monoclinic NaSbS2 (sodium metathioantimonite) in C2/c, monoclinic, cell parameters taken from NaAsS2; HSE06; theoretical energy band gap 0.63 eV; vs measured: NaSbS2 (C2/c): optical gap = 1.73 eV (at room temperature, by diffuse reflectance, on a powder)
rhombohedral PbGe3O8 in R-3, rhombohedral; PBEsol (remark: doubtful: the cell and its end members may not have kept one structure); energy relative to the composition-weighted average of PbO2 and GeO2 in their Pa-3 forms -20.85 meV/atom
tetragonal AgAlSe2 (silver aluminium diselenide) in P42/m, tetragonal; PBEsol; ΔE relative to I-42d 68.88 meV/atom
hexagonal Zr3NbC2N2 in P-6m2, hexagonal; PBEsol; ΔH_f -1.28 eV atom⁻¹